Simulation summary

crystal & space group & functional & ΔE$_{f}$ [eV atom⁻¹] & experimental value \\
\hline
Te3S & P3121 & r2SCAN+rVV10 & 0.0 & - \\
KPbSb & Pnma & DFT (r2SCAN) & -0.4 & - \\
NiGeO$_{3}$ & R$\bar{3}$ & r2SCAN+U+rVV10 & -1.7 & - \\
BN & Pm & DFT (r2SCAN) & -1.3 & BN (hexagonal, P63/mmc): formation enthalpy = -60.7 kcal/mol (298 K, combustion calorimetry) \\
Be$_{5}$O$_{5}$H & Cm & DFT (r2SCAN) & -2.6 & - \\
Zn$_{2}$SnGeN$_{4}$ & I$\bar{4}$ & r2SCANh & -0.2 & - \\
silicon telluride & C2/m & hybrid DFT (HSE06) & -0.1 & Si2Te3 (P-31c): formation enthalpy = -18.3 kcal/mol, or -0.159 eV/atom (mass spectrometry of vapour) \\
Si6BAs & R3m & DFT (r2SCAN) & 0.0 & - \\
LiCaMgSbTe & P3m1 & DFT (r2SCAN) & -1.2 & - \\
PdBi2 & I4/mcm & DFT (r2SCAN) & -0.1 & - \\
GeB39As37Te & P3 & hybrid DFT (HSE06) & -0.1 & - \\
Ti$_{2}$GeN & P6$_{3}$/mmc & DFT (r2SCAN) & -1.3 & - \\
CaLa(O2)2F & Cm & DFT (r2SCAN) & -2.6 & - \\
lithium peroxide & Pbca & DFT (r2SCAN) & -1.5 & Li2O2 (P63/mmc): formation enthalpy = -151.2 kcal/mol (298 K) \\
tantalum carbide & P6$_{3}$/mmc & DFT (r2SCAN) & -0.7 & TaC (Fm-3m): formation enthalpy = -34.3 kcal/mol, or -0.744 eV/atom (298 K) \\
Tb$_{2}$ScSe$_{3}$ & P$\bar{3}$m1 & DFT (r2SCAN) & -2.0 & - \\
Li5Be2B2 & P-3m1 & DFT (r2SCAN) & 0.1 & - \\
calcium metavanadate & C2/m & r2SCAN+U & -2.7 & formation enthalpy = -2329 kJ/mol (298 K, Kubaschewski's thermochemical tables) \\
Be$_{2}$Ge$_{3}$O$_{8}$ & C2/m & DFT (r2SCAN) & -2.2 & - \\
Ba$_{2}$SbF$_{7}$ & P2$_{1}$/c & r2SCAN+rVV10 & -3.6 & - \\
LaNb$_{7}$O$_{19}$ & P1 & hybrid DFT (HSE06) & -2.9 & - \\
BaGa2Te4 & P4/nbm & r2SCAN+rVV10 & -0.9 & - \\
Ni$_{4}$SiO$_{7}$ & P6$_{3}$ & r2SCAN+U & -1.6 & - \\
Hf$_{6}$Ti$_{3}$Ta$_{3}$WAl$_{8}$ & Cmm2 & DFT (PBEsol) & -0.3 & - \\
TlNbI$_{6}$ & R3 & r2SCAN+rVV10 & -0.6 & - \\
W$_{4}$Ni$_{4}$BeB$_{3}$ & Pm & DFT (r2SCAN) & -0.3 & - \\
MgNi2Ge & Fm-3m & DFT (r2SCAN) & -0.2 & - \\
Cd2HfNbO6 & R-3 & DFT (r2SCAN) & -2.5 & - \\
LaAlN$_{2}$ & P2$_{1}$2$_{1}$2$_{1}$ & DFT (r2SCAN) & -1.5 & - \\
HfTaC$_{2}$ & R$\bar{3}$m & DFT (PBEsol) & -0.9 & - \\
K$_{5}$Cu$_{3}$O$_{4}$ & Cmc2$_{1}$ & r2SCAN+U & -1.2 & - \\
Cu3In & Fm-3m & DFT-LDA & 0.0 & - \\